First-principles data

paraelectric antimony sulfoiodide in Pnma
functional: r²SCAN
calculated Eg^dir: 2.05 eV
experimental value: smallest direct gap = 1.88 eV (paraelectric, along c, 298 K, E parallel to c, absorption edge)

rhombohedral perovskite cesium germanium bromide
functional: PBE0
calculated Eg^dir: 2.87 eV

cubic zinc selenide, based on the r2SCAN crystal structure
functional: GLLB-SC
calculated Eg^dir: 2.28 eV
experimental value: band gap = 2.58 eV (298 K)

chalcopyrite copper iron sulfide
functional: revPBE
calculated Eg^dir: 0.37 eV
experimental value: CuFeS2 (I-42d): smallest direct gap = 0.76 eV (film, spectroscopic ellipsometry)